First-principles data

When O(S) in CaCu2S2 (space group P-3m1, trigonal) (1 in 18) is calculated with HISS+SOC, the calculated widest gap near the Fermi level is 2.919 eV and the calculated gap between filled and empty levels is 2.919 eV.
When C(Si) (next to 3 Ge and 1 Si) in Ge2Si (space group P-3m1, trigonal) (1 in 12) is calculated with DD-RSH-CAM, the calculated widest gap near the Fermi level is 0.329 eV and the calculated gap between filled and empty levels is 0.329 eV.
When Ga8AsSb7 (space group P2, monoclinic) is calculated with HSE06, the calculated widest gap near the Fermi level is 0.729 eV and the calculated gap between filled and empty levels is 0.729 eV.
When TlHfSe2Cl (space group P21/m, monoclinic) is calculated with r2SCAN, the calculated widest gap near the Fermi level is 1.393 eV and the calculated gap between filled and empty levels is 1.393 eV.
We ran HSE06 on P(S) in BaAg2SiSTe3 (space group P1, triclinic) (1 in 4) and found that its calculated widest gap near the Fermi level is 0.837 eV and its calculated gap between filled and empty levels is 0.000 eV.
When Se substituting for C (site 1 of 7) in 21R-SiC (space group R3m) (3.57% Se) is calculated with HSE06, the calculated widest gap near the Fermi level is 0.632 eV and the calculated gap between filled and empty levels is 0.632 eV. Experiment gives undoped SiC (21R, R3m) a band gap of 2.86 eV (4.2 K, indirect, exciton gap (exciton binding energy not added)).
When LiAgGa2Se4 (space group I-4) is calculated with HISS, the calculated widest gap near the Fermi level is 2.827 eV and the calculated gap between filled and empty levels is 2.827 eV. In experiments on Li0.5Ag0.5GaSe2 (alloy, I-42d), the band gap is 2.2 eV.
We ran LDA on Sr(K) (14-fold site) in K5PdO2I (space group P4/mmm, tetragonal) (1 in 20) and found that its calculated widest gap near the Fermi level is 0.458 eV and its calculated gap between filled and empty levels is 0.000 eV.
When Ti(Ge) in GeSb2Te4 (space group R3m, rhombohedral) (1 in 7) is calculated with PBE0 (remark: doubtful), the calculated widest gap near the Fermi level is 0.754 eV and the calculated gap between filled and empty levels is 0.754 eV.
When CuGaSiO4 (space group I212121, orthorhombic) is calculated with MS-PBEl, the calculated widest gap near the Fermi level is 0.571 eV and the calculated gap between filled and empty levels is 0.571 eV.
We ran HSE06 on Sn(In) (next to 3 As and 1 Sb) in In2Al8As5Sb5 (space group P1, triclinic) (1 in 4) (remark: doubtful: the k-mesh, or the interpolation on it, may be too coarse) and found that its calculated widest gap near the Fermi level is 0.940 eV.
When Sb(Bi) (site 2 of 2) in Ag2Bi2O2SSe (space group P4mm, tetragonal) (1 in 8) is calculated with HSE06+D3(BJ), the calculated widest gap near the Fermi level is 1.155 eV and the calculated gap between filled and empty levels is 1.155 eV.